Calculated properties

| formula | space group | theory | remark | ratio of bulk to shear moduli (K/G) | vl [km s⁻¹] | vt [km s⁻¹] | average sound velocity [km s⁻¹] | ΘD [K] | κL,min [W/(m·K)] | expt. |
|---|---|---|---|---|---|---|---|---|---|---|
| Mo3Fe3C | Fd-3m | r2SCAN | metallic, and in good metals electrons carry most of the heat | 2.01 | 6.54 | 3.57 | 3.99 | 511 | 1.4 | - |
| Hf3Zr2Pt2 | C2/m | r2SCAN | metallic, and in good metals electrons carry most of the heat | 3.26 | 3.90 | 1.82 | 2.05 | 221 | 0.55 | - |
| monoclinic Ba6TeS5 | C2/m, monoclinic | r²SCAN+rVV10 | - | 1.75 | 4.12 | 2.34 | 2.60 | 239 | 0.46 | - |
| rhombohedral Sc4Cu2GaAl | R-3m, rhombohedral | r2SCAN | metallic, and in good metals electrons carry most of the heat | 2.00 | 5.67 | 3.10 | 3.46 | 392 | 0.96 | - |
| orthorhombic LuRuB2 | Pnma, orthorhombic | r2SCAN | metallic, and in good metals electrons carry most of the heat | 1.65 | 5.98 | 3.46 | 3.84 | 501 | 1.4 | Debye temperature = 487 K (from the low-temperature heat capacity) |
| Ca2ScRhO6 | P21/c | r2SCAN | - | 2.10 | 7.74 | 4.18 | 4.66 | 610 | 1.7 | - |
| Mg2RhB6 | Pbam | r2SCAN | metallic, and in good metals electrons carry most of the heat | 1.35 | 9.46 | 5.77 | 6.38 | 902 | 2.6 | - |
| monoclinic YBi3S6 | P21/m, monoclinic | r²SCAN+rVV10 | - | 2.55 | 3.47 | 1.76 | 1.97 | 201 | 0.45 | - |
| VMn2Zn | P4/mmm | r2SCAN | metallic, and in good metals electrons carry most of the heat | 1.28 | 5.57 | 3.45 | 3.80 | 469 | 1.2 | - |
| orthorhombic Y2PdAg3 | Pmm2, orthorhombic | r2SCAN | metallic, and in good metals electrons carry most of the heat | 8.00 | 3.37 | 1.10 | 1.25 | 134 | 0.40 | - |
| Cu2Ag3Zn4 | C2/m | r2SCAN | metallic, and in good metals electrons carry most of the heat | 3.84 | 4.10 | 1.80 | 2.04 | 249 | 0.72 | - |
| orthorhombic Mg2NiCuGe2 | Ibam, orthorhombic | r2SCAN | metallic, and in good metals electrons carry most of the heat | 2.14 | 5.07 | 2.72 | 3.04 | 359 | 0.92 | - |